{"compound": "ordered Cs0.2Rb0.8F", "space_group": "C2/m", "system": "(100) slab, 17.4-Å-thick slab", "method": "DFT-PBEsol", "calculated minimum vertical band gap [eV]": 4.040}
{"compound": "ordered In0.5Al0.5As0.75Sb0.25", "space_group": "P3m1", "system": "Ge-for-Sb substitution (GeSb), 1 out of 4", "method": "PET-OMAD-S (machine-learned potential)", "substitution energy E_sub [eV]": 0.7}
{"compound": "TaMn4Zn", "space_group": "F-43m", "system": "neutral Zn-on-Ta antisite, 24-atom cell", "method": "BLYP", "remark": "doubtful", "DOS near EF (about ±0.4 eV) [states/eV per atom]": 1.284, "total magnetic moment per cell [Bohr magnetons]": 4.58, "largest local magnetic moment (spin contribution) [Bohr magnetons]": 0.594}
{"compound": "IrMgGe", "space_group": "P4/nmm", "system": "(100) slab, 8.2-Å-thick slab", "method": "DFT-HSE06", "vacuum work function [eV]": 4.3}
{"compound": "Fe3N2", "space_group": "Pnma", "method": "DFT-r2SCAN", "volume [Å3/atom]": 9}
{"compound": "K2CuO2", "space_group": "I4/mmm", "system": "(100) surface, 7.7 Å film", "method": "DFT (LDA)", "remark": "doubtful: it includes the strain energy of another functional's geometry", "surface energy per unit area [J/m²]": 0.6}
{"compound": "φ-Al10Mn3", "system": "Ga-for-Al substitution (GaAl) (13-fold site), 1 out of 20", "method": "DFT-HSE06", "remark": "doubtful", "substitution energy E_sub [eV]": 0.1}
{"compound": "Bi3InSSeTe4", "space_group": "Cm", "method": "rVV10", "E_mix (ref. In4SSeTe4 and Bi4SSeTe4, both Cm) [meV per atom]": 12.23}
{"compound": "V3Sc2O8", "space_group": "C2/m", "system": "F-for-O substitution (F_O) (next to 1 Sc and 2 V), 1 out of 16", "method": "DFT-PBEsol", "DOS near EF (about ±0.4 eV) [states/eV per atom]": 0.477, "electron spin polarization in an energy window around EF [%]": 64.11, "total magnetic moment per cell [Bohr magnetons]": 10.61, "largest local magnetic moment (spin contribution) [Bohr magnetons]": 1.410}
{"compound": "ZnSrSb2", "space_group": "I4/mmm", "system": "(100) slab, 4.4-Å-thick slab", "method": "DFT-PBEsol", "surface energy per unit area [J/m²]": 0.6}
{"compound": "VB3", "space_group": "C2/m", "method": "DFT-PBEsol", "DOS near EF (about ±0.4 eV) [states/eV per atom]": 0.180}
{"compound": "MgBrAt", "space_group": "C2/m", "system": "sheet, 1 layer", "method": "HSE06+D3", "electron affinity χ [eV]": 2.4}
{"compound": "Ru2NdSi2", "space_group": "I4/mmm", "lab value": "ordered moment = 3.23 μB (for Nd)", "method": "LDA+U+SOC", "DOS near EF (about ±0.4 eV) [states/eV per atom]": 0.508, "largest local magnetic moment (spin contribution) [Bohr magnetons]": 2.812, "largest orbital moment magnitude on any atom [Bohr magnetons]": 4.142}
{"compound": "ordered ZnSn0.5Si0.5As2", "space_group": "I-42m", "method": "DFT-HSE06", "remark": "doubtful", "average electron effective mass [m_0]": 0.07}
{"compound": "Ir2UGe2", "space_group": "I4/mmm", "system": "Pt-for-Ir substitution (PtIr), 1 out of 10", "method": "DFT (LDA)", "remark": "not the ground state", "DOS near EF (about ±0.4 eV) [states/eV per atom]": 1.599, "electron spin polarization in an energy window around EF [%]": 63.33, "total magnetic moment per cell [Bohr magnetons]": 10.75, "largest local magnetic moment (spin contribution) [Bohr magnetons]": 1.898}
{"compound": "AuPd2Fe", "space_group": "P4/mmm", "method": "HSE12s", "DOS near EF (about ±0.2 eV) [states/eV per atom]": 0.252, "electron spin polarization in an energy window around EF [%]": -14.22, "largest local magnetic moment (spin contribution) [Bohr magnetons]": 3.573}
{"compound": "kieserite-type H2MnSeO5", "method": "DFT-PBEsol", "remark": "not the ground state", "largest local magnetic moment (spin contribution) [Bohr magnetons]": 4.206}
{"compound": "PtNbS3Te", "space_group": "Pm", "method": "HSE06+D3(BJ)", "DOS near EF (about ±0.4 eV) [states/eV per atom]": 0.248}
{"compound": "AgIrMoW", "system": "thin film exposing the (001) face, about 10 Å thick, orientation given in the ordered crystal's axes, with niobium in place of the outermost molybdenum", "method": "HISS+SOC", "calculated band-gap energy [eV]": 0.0}
{"compound": "MnScLi2Se4", "space_group": "P2/m", "system": "neutral vacant Sc site (VSc), 32-atom host supercell", "method": "DFT-r2SCAN", "DOS near EF (about ±0.4 eV) [states/eV per atom]": 0.376, "electron spin polarization in an energy window around EF [%]": 57.19, "total magnetic moment per cell [Bohr magnetons]": 13.09, "largest local magnetic moment (spin contribution) [Bohr magnetons]": 3.810}
{"compound": "HgZn3S3Te", "space_group": "Cm", "system": "neutral Hg vacancy, 32-atom cell", "method": "DFT-PBEsol", "remark": "doubtful", "total magnetic moment per cell [Bohr magnetons]": 0.300, "largest local magnetic moment (spin contribution) [Bohr magnetons]": 0.048}
{"compound": "palmierite-type strontium orthovanadate", "lab value": "volume = 14.10 Å³/atom (diffraction)", "method": "DFT-r2SCAN", "volume [Å3/atom]": 14}
{"compound": "ordered Ag2Si0.5Ge0.5Te3", "space_group": "Cm", "method": "DFT-HSE06", "E_mix (ref. Ag2SiTe3 and Ag2GeTe3, both Cmc21) [meV per atom]": -0.129}
{"compound": "In6CuCo2Ni6", "space_group": "R-3", "method": "DFT-PBEsol", "formation energy per atom [eV/atom]": 0.0}